Calculated properties

galena (PbS) (space group Fm3̄m), (110)-oriented surface, 6.3 Å slab
functional: r2SCAN
surface energy: 0.7 J/m2

V6IrAl (space group Pm-3), neutral V vacancy, 32-atom cell
functional: MS-PBEl
density of states within about 0.4 eV of the Fermi level: 0.926 states/eV per atom

Hf₃Ge (space group P1), neutral Hf self-interstitial, supercell size: 32 atoms
functional: HSE06
density of states within about 0.4 eV of the Fermi level: 0.530 states/eV per atom

Zr6PdIn (space group I4/mmm)
functional: HSE06
remark: doubtful: it includes the strain energy of another functional's geometry
formation energy: -0.3 eV/atom

VHf4TaC6 (space group P1), neutral C vacancy (next to 4 Hf and 2 V), 36-atom cell
functional: mBEEF
density of states within about 0.4 eV of the Fermi level: 0.262 states/eV per atom

Sb₂S₃ (space group P1̄), Ge substitutional on Sb (site 3 of 4), 1 in every 16 substituted
functional: rVV10
substitution energy: 0.7 eV

Sr2SbBr (space group I41/amd), (101) surface, 11.6 Å film
functional: HSE12
calculated smallest direct gap: 2.091 eV

Sc₃RhGaAl₂SnGe (space group Pm)
functional: SevenNet-0 (machine-learned potential)
volume: 19 Å³/atom

Rb₂TiCl₄Br₂ (space group I4/mmm), (100)-oriented surface, 14.3 Å slab
functional: LDA
remark: doubtful: it includes the strain energy of another functional's geometry
surface energy: 0.2 J/m2

Ti₂Mn₄Al₃ (space group P3̄m1), neutral Ti vacancy, 36-atom cell, chemical potentials of the pure elements
functional: BEEF-vdW
remark: doubtful: it includes the strain energy of another functional's geometry
formation energy: 2.8 eV

W₃MoCr₂ (space group P4/mmm), (110)-oriented surface, 6.5 Å slab
functional: r2SCAN
work function: 4.9 eV

Cu₂C₃S₃ (space group P1̄), Pt substitutional on S (site 2 of 3), 1 in every 12 substituted
functional: r²SCAN+SOC
density of states within about 0.4 eV of the Fermi level: 0.239 states/eV per atom

BaPtGe₃ (space group I4mm), (100)-oriented surface, 6.8 Å slab
functional: r2SCAN
work function: 3.6 eV

SnAsSe₃ (space group P6₃mc), two-dimensional (2D) nanosheet, 2L
functional: MS-PBEl
density of states within about 0.2 eV of the Fermi level: 0.521 states/eV per atom

Co₂Cu₂Ag₃Al (space group P4mm)
functional: MACE-MPA-0 (machine-learned potential)
volume: 14 Å³/atom

SrYAuSe₃ (space group P2₁/m), (010)-oriented surface, 10.2 Å slab
functional: GAM
remark: doubtful: it includes the strain energy of another functional's geometry
surface energy: 0.4 J/m2

ZrF4 (space group I41/amd)
functional: HSE06
calculated widest gap near the Fermi level: 8.112 eV
calculated gap between filled and empty levels: 8.112 eV

RbAuI₄O₁₂ (space group C2), neutral O self-interstitial, supercell size: 36 atoms
functional: PBEsol
calculated widest gap near the Fermi level: 1.345 eV
calculated gap between filled and empty levels: 1.345 eV
experiment: undoped RbAuI4O12 (C2): band gap 2.5 eV

BeZnS₂, (010)-cut slab, thickness ≈ 7 Å, indexed as {110} in the underlying cubic cell
functional: HSE06
calculated band gap: 4.1 eV

LaRhNiSnSb (space group P4/nmm), (100) surface, 4.4 Å film
functional: r2SCAN
work function: 3.9 eV

NaMoTl₂F₆ (space group Fm3̄m), Ge substitutional on Tl, 1 in every 8 substituted
functional: PBEsol0
remark: doubtful: the moment doesn't fit the electron count, so bands are partly filled on this k-mesh
calculated widest gap near the Fermi level: 2.721 eV
calculated gap between filled and empty levels: 0.000 eV
net spin moment of the cell: 12 μB
largest spin moment on one atom: 1.959 μB

Al₆PAs₃Sb₂ (space group P3m1)
functional: RS-DDH
calculated widest gap near the Fermi level: 1.129 eV
calculated gap between filled and empty levels: 1.129 eV

Pd₅AuAs (space group P4/mmm)
functional: r2SCAN
lattice constant a: 4.001 Å
lattice constant c: 7.007 Å
density: 11.90 g/cm³
mean distance to the nearest neighbour: 2.583 Å
mean distance from As to its 8 nearest neighbours: 2.485 Å

SrMgAlSn₂ (space group I4̄m2), Ga substitutional on Sn, 1 in every 10 substituted
functional: r2SCAN
substitution energy: 0.0 eV

LaFe₂Si (space group R3̄m)
functional: optPBE-vdW
density of states within about 0.2 eV of the Fermi level: 0.694 states/eV per atom
mean Fermi velocity: 3.082 10⁵ m/s
spin polarisation near the Fermi level: 4.30 %
largest spin moment on one atom: 1.495 μB

TiVN (space group P4/nmm), (100)-oriented surface, 4.5 Å slab
functional: rVV10
work function: 3.7 eV

Hf₅C₄O (space group C2/m)
functional: r2SCAN
lattice constant a: 10.81 Å
lattice constant b: 3.264 Å
lattice constant c: 8.002 Å

Cd₃Mg₂ZnSe₅Te (space group Cm)
functional: HSE06
density: 4.790 g/cm³
mean distance to the nearest neighbour: 2.577 Å
lattice constant a: 14.23 Å
lattice constant b: 4.298 Å
lattice constant c: 12.19 Å
β of the conventional cell: 115.1 °

AgAl (space group P4/mmm), (100)-oriented surface, 12.8 Å slab
functional: rMS-RPBEl
remark: doubtful: it includes the strain energy of another functional's geometry
surface energy: 0.9 J/m2

HMnNiO₃ (space group Cmc2₁)
functional: r²SCAN0
calculated widest gap near the Fermi level: 4.579 eV
calculated gap between filled and empty levels: 4.579 eV
largest spin moment on one atom: 3.784 μB

Ti₃Zr₂C₂N₃ (space group C2/m), (100)-oriented surface, 17.9 Å slab
functional: vdW-DF-cx
work function: 3.5 eV

Y₂CuGa (space group P4/mmm), Hg substitutional on Ga, 1 in every 8 substituted
functional: AM05
remark: doubtful: it includes the strain energy of another functional's geometry
substitution energy: -0.4 eV